LiAgCl2 (Pmn2_1)
functional: DFT (r2SCAN)
remark: without LO-TO splitting
highest optical phonon frequency at Γ: 355 cm-1

Ba2BiTaO6 (C2/m), biaxial ε∥ = -0.5%, (001) plane
functional: PET-OMAD-S (machine-learned potential)
V/N: 15.5 Å³/atom

Ca3BN3 (P4/mmm)
functional: MACE-MPA-0 (machine-learned potential)
formation energy: -1.14 eV per atom

Ba2ZrMoO6 (Fm-3m), uniaxial ε_[111] = -3.6%, ε⊥ = 0
functional: DFT (LDA)
theoretical energy band gap: 0.00 eV

ordered Sn0.5Ge0.5 (P3m1), -2.4% [0001] uniaxial strain
functional: DFT (PBEsol)
a-axis length: 4.334 Å
unit cell dimension c: 13.88 Å
theoretical density: 5.630 g/cc
average distance from each atom to its closest neighbor: 2.591 Å
minimum first-shell distance around Ge: 2.473 Å
longest Ge–neighbour distance in the first coordination sphere: 2.639 Å

Re3MoO12 (Cmmm)
functional: DFT (LDA)
density of states within about 0.4 eV of the Fermi energy: 0.194 states/eV per atom

ordered Hf0.25Zr0.25Ti0.5O2 (C222), -0.8% [001] uniaxial strain
functional: DFT (PBEsol)
remark: doubtful
me*: 0.75 m0

Heusler Co2MnGe
functional: DFT (PBE)
formation energy: -0.23 eV per atom
measured: formation enthalpy -126.4 kJ/mol (powder, 298 K, high-temperature direct synthesis calorimetry)

CuGaS2 (R-3m), -3% biaxial strain in the (0001) plane
functional: DFT (LDA)
density of states within about 0.2 eV of the Fermi energy: 0.370 states/eV per atom
Fermi velocity averaged over the Fermi surface: 4.259 10⁵ m/s
strain energy: 16.75 meV atom⁻¹
average in-plane stress (σxx + σyy)/2 (tensile > 0): -6.258 GPa

LuAlSn (Imma)
functional: PET-OMAD-S (machine-learned potential)
Hill shear modulus: 23.25 GPa
Young's modulus (Voigt–Reuss–Hill average): 62.91 GPa

PbGe3 (Cm)
functional: DFT (PBEsol)
remark: without LO-TO splitting
highest optical phonon frequency at Γ: 256 cm-1

SrPbTi2O6 (I-42m)
functional: DFT (LDA)
remark: doubtful
me*: 0.61 m0